| Formula | Space group | experiment | Theory | Cell volume per atom [Å^3/atom] |
|---|---|---|---|---|
| GeS2 | P42/nmc | GeS2 (I-42d): volume 22.88 Å³/atom (diffraction) | HSE06+D3 | 21.4 |